Computed values

We ran PBE on LaAlO3 (100) (space group I4/mcm, No. 140) (10.8 Å thick film) and found that its surface energy is 1.17 J/m².
We ran LDA on Si2CGe (space group I-42d) and found that its volume is 14.4 Å³ per atom.
When BaGaAu4 (space group P6/mmm, No. 191) is calculated with PBEsol (remark: doubtful: the cell and its end members may not have kept one structure), the energy of mixing from BaGa5 and BaAu5 in the P6/mmm structure is -53.00 meV/atom.
When tetragonal GdC2 (110) (10.4 Å thick film) is calculated with PBEsol (remark: not the ground state), the density of states within about 0.2 eV of the Fermi level is 0.404 states/eV per atom, the spin polarisation near the Fermi level is -31.05 % and the largest spin moment on one atom is 6.748 μB.
We ran HSEsol on Na2SO4-III and found that its calculated band gap is 6.92 eV.
When ordered In0.5Ga0.5P0.5Sb0.5 (space group P3m1, No. 156) is calculated with r²SCAN, the density of states within about 0.2 eV of the Fermi level is 0.128 states/eV per atom.
When the (010) surface of GeSi2N4 (space group P21/m) (5.9 Å film) is calculated with LDA, the ionization potential is 6.43 eV.
We ran AM05 on Pb3S2Se (space group Imm2, No. 44) and found that its hole mass (harmonic mean over directions) is 0.152 m_e.
When TiPdSi2 (space group Pmc21, No. 26) is calculated with PBE (remark: doubtful: it includes the strain energy of another functional's geometry), the energy of formation is -0.48 eV per atom.
We ran r2SCAN+D3(BJ) on Br substituting for S in Sn2SSe3 (space group P2/m) (1 in 4) and found that its lattice constant a is 6.591 Å, its lattice constant b is 3.815 Å, its lattice constant c is 12.40 Å, its mean distance from the doped site to its 3 nearest neighbours is 2.901 Å and its change in volume per atom is 1.805 %.
When a two-dimensional (2D) nanosheet of 6H-CdI2 (space group P3m1, No. 156) (4-layer stack) is calculated with PBE+D3(BJ), the ionization potential is 6.24 eV.
We ran PBEsol on TiN (110) (10.4 Å thick film) and found that its density of states within about 0.2 eV of the Fermi level is 0.451 states/eV per atom.
We ran PBE on ordered CuIn0.5Ga0.5O2 (space group P-6m2, No. 187) and found that its lattice constant a is 3.186 Å and its lattice constant c is 23.29 Å.
When Ta2Si3C5 (space group Cm) is calculated with PBE, the lattice constant a is 5.550 Å, the lattice constant b is 3.204 Å and the lattice constant c is 13.67 Å.
When the (001) surface of Zn (space group Fm-3m) (5.8 Å film) is calculated with PBEsol (remark: doubtful: the k-mesh, or the interpolation on it, may be too coarse), the density of states within about 0.2 eV of the Fermi level is 0.389 states/eV per atom.
We ran PBE on MgCd2ZnSO3 (space group Pm) and found that its highest zone-centre vibration of the computed cell is 467.7 cm⁻¹ and its energy of mixing from MgCd2ZnO4 and MgCd2ZnS4 in the Amm2 structure is 86.21 meV/atom.
Measurements on BaO (Fm-3m) find an electron affinity of 0.6 eV (approximate, oxide cathode, photoemission and absorption thresholds). When rocksalt BaO (001) (space group Fm-3m, No. 225) (11.0 Å thick film) is calculated with WC, the electron affinity is 0.31 eV.
When BaLa2HfO6 (001) (space group P21/c, No. 14) (8.7 Å thick film) is calculated with SevenNet-l3i5+D3(BJ) (machine-learned potential), the surface energy is 1.14 J/m².
We ran vdW-DF2 on Va_{Ga}^0 (next to 4 P) in ordered GaP0.4As0.6 (space group I-4m2, No. 119) (supercell of 30 atoms) and found that its net spin moment of the cell is 0.998 μB and its largest spin moment on one atom is 0.176 μB.
We ran LDA on a neutral Si vacancy (next to 4 Ge, 1 Si and 5 W) in W3Ge2Si4 (space group Fmm2) (27-atom cell) and found that its density of states within about 0.4 eV of the Fermi level is 0.346 states/eV per atom.
When Al2B2As3Sb (space group Cm, No. 8) is calculated with SevenNet-l3i5 (machine-learned potential) (remark: without LO-TO splitting), the top optical phonon is 653 cm⁻¹.
When Y4As2S3 (space group P-6m2, No. 187) is calculated with PBE (remark: doubtful: the k-points may have missed a band edge, or a crossing of bands), the calculated gap between filled and empty levels is 0.043 eV.
In the lab, bulk SiO2 (P42/mnm) shows an optical gap of 8.75 eV (single crystal, 290 K, optical absorption threshold). We ran PBEsol+D3(BJ) on a (110)-oriented surface of orthorhombic tridymite (SiO2) (space group C2221, No. 20) (13.1 Å thick film) and found that its calculated smallest direct gap is 1.701 eV.
When the (100) surface of GaB2N3 (space group Imm2) (6.8 Å film) is calculated with HSE06@PBE, the ionization potential is 6.65 eV.